Simulation summary

| compound | symmetry | system | measured | functional | remark | result |
|---|---|---|---|---|---|---|
| Li2MgGeO4 | P2/c | - | Li2MgGeO4 (orthorhombic Pmn2_1, Pmn21): band gap = 5.47 eV (powder, 300 K, diffuse reflectance spectroscopy) | DFT-HSE06 | - | calculated smallest valence-to-conduction band separation at the same k-point 6.36 eV |
| Li4Ba7Co4O17 | P-43m | - | - | r²SCAN+U | - | atomic volume 17.1 A^3/atom |
| CeAlSi2 | P-3m1 | - | - | DFT-r2SCAN | - | atomic volume 20.9 A^3/atom |
| Sr2CoRuO6 | C2/m | - | - | r²SCAN+U | - | mass per unit volume 5.98 g cm⁻³; formation energy with respect to competing phases -4 meV atom⁻¹ |
| Pb2TiReO6 | Imma | - | - | r²SCAN+U | - | magnetization M 0.19 μ_B/atom |
| CeCo4Ga | P-6m2 | - | - | r²SCAN with spin-orbit coupling, self-consistent | - | MAE per unit volume K in r2SCAN with self-consistent spin-orbit coupling -1.14 MJ/m³; magnetocrystalline anisotropy energy (MAE) per magnetic atom from self-consistent r²SCAN calculations -0.123 meV |
| B2 ScRu | - | - | density = 7.4 g/cm³ (B2) | DFT-PBE | - | mass per unit volume 7.33 g cm⁻³; formation energy with respect to competing phases -101 meV atom⁻¹; cohesive energy per atom 5.95 eV atom⁻¹; density of states at the Fermi energy 0.98 per eV per atom |
| Pb4GdTe5 | C2/m | - | - | r²SCAN+rVV10 | - | ΔHf -0.67 eV atom⁻¹ |
| Cu2Be3S4 | P-43m | - | - | DFT-PBE | - | mass per unit volume 3.43 g cm⁻³; formation energy with respect to competing phases 188 meV atom⁻¹; cohesive energy per atom 3.96 eV atom⁻¹ |
| KScBr4 | P-1 | - | - | DFT-r2SCAN | - | mass per unit volume 3.36 g cm⁻³; formation energy with respect to competing phases 5 meV atom⁻¹; cohesive energy per atom 3.68 eV atom⁻¹ |
| Gd3LuAs4 | Pm-3m | - | - | DFT-r2SCAN | - | ΔHf -1.72 eV atom⁻¹ |
| CsCl-type IrAl | - | - | - | DFT-r2SCAN | - | atomic volume 13.4 A^3/atom |
| SrRuSbF | P4/nmm | - | - | DFT-r2SCAN | - | atomic volume 20.5 A^3/atom |
| K2FeAuF6 | Fm-3m | - | - | r²SCAN+U | - | atomic volume 16.3 A^3/atom |
| LaAgF4 | P4/mmm | - | - | DFT-r2SCAN | - | ΔHf -3.31 eV atom⁻¹ |
| NdAc3Fe4O12 | P42/mmc | - | - | r²SCAN+U | 4f moments left out | magnetization M 0.00 μ_B/atom |
| ordered Cs0.5Li1.5Te | P4/nmm | - | - | DFT-HSE06 | - | calculated band gap 3.06 eV |
| ScPtIn | P-62m | - | - | DFT-r2SCAN | - | shear modulus G 36 GPa; Young modulus 99 GPa |
| Li2SrOs2O7 | I4/mmm | - | - | r²SCAN linear response, Monte Carlo | - | T_N (linear response) 581 K |
| Sr2FeSbO6 | I4/m | - | - | DFT-r2SCAN | - | atomic volume 12.4 A^3/atom |
| KNi4BeAs2 | P4/mmm | - | - | DFT-PBEsol | - | ΔHf -0.23 eV atom⁻¹ |
| SrCd2Si2 | I4/mmm | compare: mixture | - | PBEsol against the same mixture | - | formation energy with respect to competing phases (PBEsol) 23 meV atom⁻¹ |
| MnPSe3 | R-3 | - | - | r²SCAN+rVV10 | - | mass per unit volume 4.58 g cm⁻³; formation energy with respect to competing phases -61 meV atom⁻¹; cohesive energy per atom 3.53 eV atom⁻¹ |
| PdPtCuZn | I4/mmm | - | - | r²SCAN+rVV10 | - | calculated band gap 0.00 eV |